Computed values

crystal; space group; experimental value; method; result
In3GaTeSe2S; Cm; -; r2SCAN+D3(BJ); volume per atom 29.4 Å³/atom
RhSn; P213; volume = 16.92 Å³/atom (diffraction); HISS; volume per atom 16.6 Å³/atom
LaPt2Sn; R-3m; -; DFT-PBEsol; electrical resistivity at 300 K 20.4 μΩ·cm
ZrCrN; P4/nmm; -; HISS; volume per atom 11.9 Å³/atom